1. VCu2KSe4 [No. 40]: GGA-PBE volume 26 Å³/atom; vs experiment: volume 24.37 Å³/atom (293 K, diffraction)